DFT results

[optB88-vdW] WMoSi in Pmmn: volume = 15 Å³ per atom
[r2SCAN+D3(BJ)-ATM] Y₂LuAlO₆ in R3̄ (remark: doubtful: it includes the strain energy of another functional's geometry): energy of formation = -3.7 eV per atom
[hybrid DFT (HSE06)] Cs₂KMoBr₆ in Fm3̄m: largest spin moment on one atom = 2.427 μB
[DFT (PBEsol)] CuAgCdGeS₂Te₂ in C2: lowest optical phonon at the zone centre (negative if imaginary) = 26.66 cm⁻¹
[DFT (r2SCAN)] TiMoSi₃C₅ in P3m1, under biaxial strain of +2% in the (0001) plane, other dimensions fixed: density of states within about 0.2 eV of the Fermi level = 0.305 states/eV per atom, energy relative to the unstrained cell = 13.96 meV/atom, mean in-plane stress, positive in tension = 9.414 GPa
[hybrid DFT (HSE06)] ZnSiN2 in I-42d, at 1.5 GPa: calculated smallest direct gap = 4.782 eV
[DFT (r2SCAN)] beta′-MoO₃, (001)-plane biaxial strain: +2%: volume = 14 Å³ per atom [lab value: unstrained MoO3 (P21/c): volume = 13.18 Å³/atom (diffraction)]
[optPBE-vdW] In₄GaAsSb₄ in Imm2: energy of formation = -0.1 eV per atom
[DFT (LDA)] Ni₃AgN in Pm3̄m, under biaxial strain of +3% in the (001) plane, other dimensions fixed: calculated band gap = 0.0 eV
[hybrid DFT (HSE06)] SrCa₃O₄ in Pm3̄m, (001)-plane biaxial strain: +2%: calculated smallest direct gap = 4.872 eV
[DFT (PBEsol)] W₃Te₄ in P6₃/m: density of states within about 0.4 eV of the Fermi level = 0.568 states/eV per atom, shear modulus (Hill average) = 47.36 GPa, Young's modulus (Hill average) = 116.2 GPa, elastic constant C11 = 117.2 GPa, elastic constant C12 = 43.89 GPa, elastic constant C13 = 41.18 GPa
[PET-OMat-S (machine-learned potential)] In6GaP3As4 in R3m: bulk modulus = 53 GPa
[DFT (r2SCAN)] Mg₂Hg₅S₇ in R3m, [0001], [11̄00] shear strain component = +4.5% (remark: without LO-TO splitting): top optical phonon = 376 cm⁻¹
[DFT (PBEsol)] NaBaHgAs in F-43m: energy of formation = -0.6 eV per atom
[GW (G₀W₀@PBE)] rock-salt HfC in Fm3̄m, under biaxial strain of +3% in the (111) plane, other dimensions fixed: density of states within about 0.2 eV of the Fermi level = 0.130 states/eV per atom
[PET-OMat-S (machine-learned potential)] TaNb₂CN₂ in Cm: lowest optical phonon at the zone centre (negative if imaginary) = 175.4 cm⁻¹
[MACE-MPA-0 (machine-learned potential)] HgMn4S2Te3 in R3m (remark: not the ground state): lowest optical phonon at the zone centre (negative if imaginary) = 22.18 cm⁻¹
[hybrid DFT (HSE06)] NiAgAl₄ in P4/mmm: calculated band gap = 0.0 eV
[HISS+SOC] HfZrCo₂Cd in C2: density of states within about 0.4 eV of the Fermi level = 0.423 states/eV per atom
[optPBE-vdW] Al2Tl2SSe3 in P3m1 (remark: without LO-TO splitting): top optical phonon = 372 cm⁻¹
[r2SCAN+D3(BJ)] SrO₂ in Cmcm, (001)-plane biaxial strain: +2% (remark: without LO-TO splitting): top optical phonon = 871 cm⁻¹ [lab value: unstrained SrO2 (I4/mmm): highest zone-centre phonon = 865 cm⁻¹ (powder, Raman)]
[DFT (r2SCAN)] Y₂NiZn in Amm2: lattice constant a = 4.385 Å, lattice constant b = 3.761 Å, lattice constant c = 10.55 Å, density = 5.759 g/cm³, mean distance to the nearest neighbour = 2.736 Å
[HSE06+D3] InSe in C2/m, ε_[001] = -3%, uniaxial: volume = 28 Å³ per atom
[vdW-DF-C09] In₂S in Cmcm (remark: without LO-TO splitting): top optical phonon = 161 cm⁻¹
[HISS] LuPd2Ag in P4/mmm: calculated band gap = 0.0 eV
[DFT (r2SCAN)] YTe in P4/nmm, cell parameters taken from ScTe: mean distance to the nearest neighbour = 2.947 Å, mean distance from the Y site to its 10 nearest neighbours = 3.271 Å
[DFT (PBEsol)] MgLaPd2Si in I-4m2, on the lattice of MgLaPd2Ga: density of states within about 0.2 eV of the Fermi level = 0.731 states/eV per atom, Drude plasma energy (mean over directions) = 4.307 eV, Drude plasma energy (in the basal plane) = 4.670 eV, Drude plasma energy (along c) = 3.469 eV, resistivity times mean free path, ρλ (mean over directions) = 12.23 10⁻¹⁶ Ω m², resistivity times mean free path, ρλ (in the basal plane) = 10.37 10⁻¹⁶ Ω m²
[evGW0@r2SCAN] Cd4SeS3 in P-43m: calculated band gap = 1.9 eV
[PET-OMAD-S (machine-learned potential)] Sr₂LuWO₆ in C2/m: lowest optical phonon at the zone centre (negative if imaginary) = 81.07 cm⁻¹
[DFT (LDA)] Pb₂SeBr₂ in R3̄m: energy of formation = -0.9 eV per atom
[SevenNet-l3i5 (machine-learned potential)] CdLa₃O in Pm3̄m: shear modulus (Hill average) = 18.04 GPa, Young's modulus (Hill average) = 49.14 GPa, elastic constant C11 = 86.50 GPa, elastic constant C12 = 45.54 GPa, elastic constant C44 = 16.58 GPa, Poisson's ratio (Hill average) = 0.362
[DFT (PBEsol)] La₂RuAlO₆ in R3̄: calculated band gap = 0.0 eV